DFT results

orthorhombic GaN (Fmm2) | vdW-DF3-opt1 | volume: 13 Å³ per atom [expt.: GaN (P63mc): volume 11.52 Å³/atom (diffraction)]
tetragonal Re5Ta4Ti (P4/mmm) | DFT (r2SCAN) | formation energy: -0.5 eV per atom
SrReF6 (R-3) | DFT-PBEsol (remark: doubtful) | hole mass (harmonic mean over directions): 8.603 m_e
211 MAX phase AlCTa2 | PET-MAD-S 1.6 (machine-learned potential) | shear modulus (Hill average): 102.5 GPa | Young's modulus (Hill average): 252.2 GPa | elastic constant C11: 290.7 GPa | elastic constant C12: 86.49 GPa | elastic constant C13: 108.3 GPa | elastic constant C33: 221.9 GPa [expt.: shear modulus 121 GPa (polycrystal, experiment), Young's modulus 292 GPa (polycrystal, experiment)]
orthorhombic BeCdSe3Zn (Imm2), -2.4% uniaxial strain along [010] | DFT (r2SCAN) | volume: 22 Å³ per atom
rhombohedral Mn4SiV3 (R-3m) | PET-OMat-S (machine-learned potential) | lowest optical phonon at the zone centre (negative if imaginary): 196.7 cm⁻¹
tetragonal F2OPu2S (P-4m2), P-4m2 order with 33% unlike pairs | DFT (r2SCAN) | net magnetic moment: 1.7 μB per atom
triclinic C12H36Cl12O6S6Tc3 (P-1), at 3 GPa | DD-RSH-CAM | net magnetic moment: 0.1 μB per atom